Computed values

ordered In0.5Al0.5Sb (11-20) surface (P3m1, #156), 8.9 Å thick film | WC | ionization potential 4.9 eV
ZrSnSe4 (I-4, #82) | DFT (PBE) (remark: doubtful) | hole mass (harmonic mean over directions) 0.652 m_e
HfZr2CN2 (P-3m1, #164), point defect B_C, 1 out of 4 | DFT (PBEsol) | substitution energy 1.0 eV
ordered In0.2Ga0.8P (100) surface (Imm2, #44), 5.9 Å thick film | DFT (PBE) | ionization potential 5.4 eV
TiS3 (P21/m), sheet, 2 layers | PBE+D3(BJ) | mean distance to the nearest neighbour 2.247 Å | height between the outermost atoms 14.29 Å | mean spacing of the layers 8.627 Å
rutile TiO2 (P42/mnm), neutral O interstitial, 24-atom cell, O-rich | SevenNet-l3i5+D3(BJ) (machine-learned potential) | formation energy 1.7 eV
AlRhCo2 (Pmmm, #47) | DFT (PBEsol) | lattice constant a 2.622 Å | lattice constant b 3.558 Å | lattice constant c 5.079 Å | density 8.681 g/cm³ | mean distance to the nearest neighbour 2.525 Å | shortest distance between two atoms 2.510 Å
CsCl-type CoTi (110) surface, 6.3 Å thick film | r2SCAN meta-GGA (remark: doubtful) | magnetic moment 0.1 μB/atom
anatase-type zirconium oxide (110) surface (I41/amd, #141), 4.2 Å thick film | DFT (PBE) (remark: doubtful: it includes the strain energy of another functional's geometry) | surface energy 1.7 J/m2 [expt.: ZrO2 (monoclinic, P21/c): mean surface energy = 2.9 J/m² (surface enthalpy, hydrated surface, averaged over facets, calorimetry on nanoparticles)]
Se3S (Im-3m, #229) | AM05 (remark: doubtful: the cell and its end members may not have kept one structure) | energy of mixing from S and Se in the Pm-3m structure 14.37 meV/atom
WC-type tantalum monocarbide | DFT (PBEsol) | volume 11 Å³/atom [expt.: TaC (Fm-3m): volume = 11.04 Å³/atom (diffraction)]
PdAs2 (Pa-3), (001) surface, 12.2 Å film | DFT (PBE) | calculated band gap 0.0 eV